{"formula": "Ti4TaCu3", "sg": "P4/mmm", "xc": "hybrid DFT (HSE06)", "volume [Å³/atom]": 15.3}
{"formula": "Ga2AlN3", "sg": "Imm2", "case": "-1% biaxial strain in the (001) plane", "xc": "mBEEF", "calculated smallest direct gap [eV]": 3.006, "experimental value": "Ga2AlN3 (alloy, P63mc): band gap = 4.09 eV (film, photoluminescence peak)"}